Computed values

compound; symmetry; system; functional; remark; result; observed
Ba2SeH2; I4/mmm; -; GGA-PBEsol; -; "harmonic mean of the directional hole effective masses 1.461 m0; shear modulus (VRH average) 18.56 GPa; Young's modulus E in the Hill approximation 47.84 GPa; C11 79.80 GPa; C12 14.95 GPa"; -
orthorhombic Ta3Mo; Immm, orthorhombic; -; PBEsol+DMFT; -; calculated energy gap 0.00 eV; -
Pb2SiGe2C; P3m1; -; HSE; -; "C33 122.5 GPa; C44 30.31 GPa; highest Gamma-point phonon wavenumber of the calculated cell 598.5 cm-1; mixing energy relative to Pb2SiGe3 and Pb2SiC3 in the P3m1 structure 88.09 meV atom⁻¹; Poisson's ratio (Voigt–Reuss–Hill average) 0.271; longitudinal wave speed cL in a polycrystal 3.917 km/s"; -
orthorhombic Mg5CdHfO8; Immm, orthorhombic; -; r2SCAN+D3(BJ); -; "average ε∞ 3.381; zero-frequency electronic refractive index (directional average) 1.839"; -
orthorhombic tricarbon disulfide (C3S2); Cmce, orthorhombic; pressurized to 2 GPa; r²SCAN; -; calculated energy gap 1.76 eV; -
monoclinic Mg3Pd6Ag2Au; C2/m, monoclinic; under biaxial strain of +1.6% in the (001) plane, other dimensions fixed; r²SCAN; without LO-TO splitting; highest Γ-point phonon frequency 233 cm-1; -
rhombohedral Ca2CdTeO6; R3, rhombohedral; -; r2SCAN+D3(BJ)-ATM; -; "lowest ω_opt(Γ) (< 0 if imaginary) 127.7 cm-1; average ε∞ 3.766; zero-frequency electronic refractive index (directional average) 1.940; Δn (ne − no) -0.026"; -
monoclinic Sr2ZrSnO6; C2/m, monoclinic; -; DD-r2SCANH; -; calculated energy gap 7.00 eV; -
monoclinic Mg4ZnCdS6; C2/m, monoclinic; -; HSE; -; lowest ω_opt(Γ) (< 0 if imaginary) 66.23 cm-1; -
Ba2TiMnO6; Fm-3m; -; HSE; not the ground state; calculated energy gap 2.35 eV; -
tetragonal ZrTa; P4/nmm, tetragonal; -; HSE; -; lowest ω_opt(Γ) (< 0 if imaginary) 103.6 cm-1; -
Ba3GeO5; P-43m; -; GGA-PBEsol; -; E_form -2.52 eV/atom; -
rhombohedral CaHgCl2; R-3m, rhombohedral; +1.12% shear deformation between [0001] and [11-20]; r²SCAN; -; "lowest ω_opt(Γ) (< 0 if imaginary) 16.19 cm-1; average ε∞ 3.105; zero-frequency electronic refractive index (directional average) 1.762"; -
tetragonal Mg2Hf2Zr; I4/mmm, tetragonal; -; PET-OMAD-S (machine-learned potential); -; "C44 58.46 GPa; Poisson's ratio (Voigt–Reuss–Hill average) 0.301; longitudinal wave speed cL in a polycrystal 3.814 km/s; vt (polycrystal) 2.034 km/s; Debye characteristic temperature from elastic data 242.3 K"; -
rhombohedral ordered Si0.5Ge0.25Sn0.25; R3m, rhombohedral; pressurized to 4 GPa; GGA-PBEsol; -; DOS within ~0.2 eV of EF 0.103 states/eV per atom; -
cubic ZrIrCoAl; F-43m, cubic; -; GGA-PBEsol; -; total magnetic moment per atom 0.25 μB/atom; -
Al7P5As2; R3m; -; HSE03; -; calculated lowest direct band-gap energy E_dir 2.785 eV; -
tetragonal InAl2N3; I-4m2, tetragonal; under biaxial strain of -0.5% in the (001) plane; HSE; -; calculated lowest direct band-gap energy E_dir 2.953 eV; -
tetragonal ScZrSi2Bi2; P4mm, tetragonal; -; r²SCAN; -; E_form -0.41 eV/atom; -
tetragonal KGaTe2; I-42d, tetragonal; -; GGA-PBEsol; -; average volume per atom 35.2 Å3/atom; -
trigonal BaCu2GeS4; P3121, trigonal; under biaxial strain of +0.8% in the (0001) plane; GGA-PBEsol; doubtful; "average ε∞ 8.469; zero-frequency electronic refractive index (directional average) 2.910"; -
rhombohedral Ti2Co3Cu; R-3m, rhombohedral; -; PBEsol+DMFT; -; "largest persistent d-electron local moment in the paramagnet 0.305 μ_B; largest instantaneous d-shell magnetic moment 1.644 μ_B; ratio of the quasiparticle effective mass to the band mass 1.427"; -
tetragonal Y3Li2Ag; P4/mmm, tetragonal; -; r2SCAN+D3(BJ)+SOC; -; E_form -0.03 eV/atom; -
monoclinic GaAl4BAs6; Cm, monoclinic; -; LDA; doubtful: it includes the strain energy of another functional's geometry; E_form -0.29 eV/atom; -
cubic ReO3; Pm-3m; +1% uniaxial strain along [111]; PBEsol+SOC; -; "DOS within ~0.2 eV of EF 0.219 states/eV per atom; mean Fermi speed 8.403 10⁵ m/s"; -
V2PdC; R3m; -; GGA-PBEsol; -; Debye characteristic temperature from elastic data 516.4 K; -
YPt; Cmcm; -; rev-vdW-DF2; -; "DOS within ~0.2 eV of EF 0.699 states/eV per atom; mean Fermi speed 4.698 10⁵ m/s"; -
trigonal silicon monophosphide (SiP); P-3m1, trigonal; -; r2SCAN+rVV10; without LO-TO splitting; highest Γ-point phonon frequency 559 cm-1; SiP (Cmc21): highest zone-centre phonon = 554 cm⁻¹ (polarised Raman)
zinc-blende SrO; F-43m; -; LDA; -; εs 6.8; SrO (Fm-3m): static permittivity = 13.3 (273 K, at 2 MHz)
orthorhombic CuZnVO4; Cmcm, orthorhombic; -; GGA-PBEsol; -; average volume per atom 10.8 Å3/atom; -
LaRuRhP2; I-4m2; -; HSE; -; lowest ω_opt(Γ) (< 0 if imaginary) 87.75 cm-1; -
Ta3W2; I4/mmm; -; HSE; -; calculated energy gap 0.00 eV; -